Simulation summary

Q: What does DFT (LDA) give for LaIn2 (space group P63/mmc)?
A: The DOS near E_F (about ±0.2 eV) is 0.667 states/eV per atom.

Task: estimate the DFT (LDA) result for AuCu3-type YIn3 (space group Pm-3m) (-4.5% biaxial strain in the (001) plane).
Answer: DOS near E_F (about ±0.2 eV) 0.491 states/eV per atom, ΔE vs. the undeformed cell 44.11 meV per atom and half-trace of the in-plane stress tensor (compression negative) -6.875 GPa

Task: estimate the DFT (PBEsol) result for Si2N (space group P42/mnm).
Answer: DOS near E_F (about ±0.2 eV) 0.285 states/eV per atom, isotropically averaged Drude plasma energy 5.362 eV, bare in-plane plasma frequency ω_p,ab 4.939 eV, c-axis Drude plasma frequency 6.120 eV, ρ × λ (directional average) 15.80 10⁻¹⁶ Ω m² and product of resistivity and electron mean free path in the ab plane 20.61 10⁻¹⁶ Ω m²

Q: What does DFT (r2SCAN) give for B2 RuGa?
A: The DOS near E_F (about ±0.2 eV) is 0.850 states/eV per atom and the mean Fermi velocity ⟨v_F⟩ is 4.972 10⁵ m/s.

Task: estimate the BLYP result for AlB2-type YB2 (space group P6/mmm) (at 12 GPa).
Answer: DOS near E_F (about ±0.2 eV) 0.319 states/eV per atom, mean Fermi velocity ⟨v_F⟩ 5.907 10⁵ m/s, isotropically averaged Drude plasma energy 5.141 eV, bare in-plane plasma frequency ω_p,ab 5.345 eV, c-axis Drude plasma frequency 4.708 eV and ρ × λ (directional average) 11.62 10⁻¹⁶ Ω m²

Task: estimate the DFT (PBE) result for HfMoN (space group P3m1).
Answer: DOS near E_F (about ±0.2 eV) 0.306 states/eV per atom and mean Fermi velocity ⟨v_F⟩ 5.783 10⁵ m/s

Task: estimate the DFT (PBEsol) result for GaAlSb2 (space group R-3m).
Answer: DOS near E_F (about ±0.2 eV) 0.531 states/eV per atom, mean Fermi velocity ⟨v_F⟩ 8.958 10⁵ m/s, G_H 17.96 GPa, E_Hill 49.31 GPa, elastic stiffness coefficient c11 90.39 GPa and elastic stiffness coefficient c12 41.03 GPa

When HfN (Fm-3m) is measured, the plasma energy is 8.09 eV (film, 295 K, Drude-Lorentz fit to published optical spectra), the plasma energy is 7.3 eV (film, 295 K, Drude-Lorentz fit to published optical spectra) and the plasma energy is 8.01 eV (film, 295 K, Drude-Lorentz fit to published optical spectra).
Q: What does DFT (PBEsol) give for rock-salt hafnium nitride ((001) plane strained biaxially by +2%)?
A: The DOS near E_F (about ±0.2 eV) is 0.308 states/eV per atom, the mean Fermi velocity ⟨v_F⟩ is 10.65 10⁵ m/s, the isotropically averaged Drude plasma energy is 9.060 eV, the bare in-plane plasma frequency ω_p,ab is 8.976 eV, the c-axis Drude plasma frequency is 9.226 eV and the ρ × λ (directional average) is 6.716 10⁻¹⁶ Ω m².